DFT results

Within r2SCAN, Sr2MgLi (P4mm) is found to have an ab-plane electron-phonon resistivity at 300 K of 17.68 micro-ohm cm, an e-ph resistivity at 300 K (I ∥ c) of 19.92 micro-ohm cm, an electron-phonon coupling constant λ of 0.189 and an electronic mean free path ℓ at 300 K of 14.90 nm.
CuPN2 (I-42d) (-3.6% uniaxial strain along [001], other dimensions held) was studied in PBEsol, where its calculated electronic band gap equals 1.6 eV.
Sr2SeH2 (P-3m1) was studied in PBEsol, where its E_form equals -1.2 eV per atom.
When BaAl2O4 (P6322) is measured, the volume is 14.82 Å³/atom (diffraction). high-temperature hexagonal barium aluminate was studied in MACE-MPA-0 (machine-learned potential), where its mean atomic volume equals 15 Å^3/atom.
ZrV3P2 (I4mm) was studied in r2SCAN, where its density of states N(E) averaged over approximately EF ± 0.2 eV equals 0.746 states/eV per atom.
Within r2SCAN, B2 iron monosilicide ((110) in-plane biaxial strain of +2%) is found to have a strain energy Es of 10.91 meV/atom and a mean in-plane stress (negative in compression) of 8.329 GPa.
Within vdW-DF-cx, IrPt2Ag (Pmmm) is found to have an E_form of 0.1 eV per atom.
Mn5Fe (P-62m) (+1.12% shear strain between [11-20] and [1-100]) was studied in r2SCAN (remark: without LO-TO splitting), where its top zone-centre optical mode equals 293 cm-1.
Within BEEF-vdW, CaMnAs (P4/nmm) is found to have a mean atomic volume of 19 Å^3/atom.
Within r2SCAN, ordered In0.2Ga0.8N (R3m) is found to have a mean atomic volume of 12 Å^3/atom.
ordered Sc0.4Al0.6N (Imm2) was studied in PBEsol, where its lowest optical phonon frequency at Γ (imaginary shown as negative) equals 153.2 cm-1, its orientationally averaged electronic relative permittivity εr,∞ equals 5.777 and its zero-frequency electronic refractive index (directional average) equals 2.404.
Within PBEsol, Cu2Si (Immm) is found to have a density of states N(E) averaged over approximately EF ± 0.2 eV of 0.267 states/eV per atom, an average band velocity magnitude at EF of 8.417 10⁵ m/s, a Voigt–Reuss–Hill shear modulus of 50.45 GPa, a Young's modulus (Voigt–Reuss–Hill average) of 136.3 GPa, a ν (Hill average) of 0.351 and a polycrystalline longitudinal elastic wave velocity vl of 5.517 km/s.
Within PBEsol, MnMoF6 (R-3) is found to have a vt (polycrystal) of 2.175 km/s and a θD from elastic constants of 290.7 K.
Within MN12-SX, InGa5P6 (R3) is found to have a calculated electronic band gap of 1.9 eV.
Within HSE06, ScZr3 (P-6m2) is found to have a θD from elastic constants of 343.3 K.
elpasolite Rb2KGaF6 (Fm-3m) was studied in HSE06, where its mean atomic volume equals 18 Å^3/atom.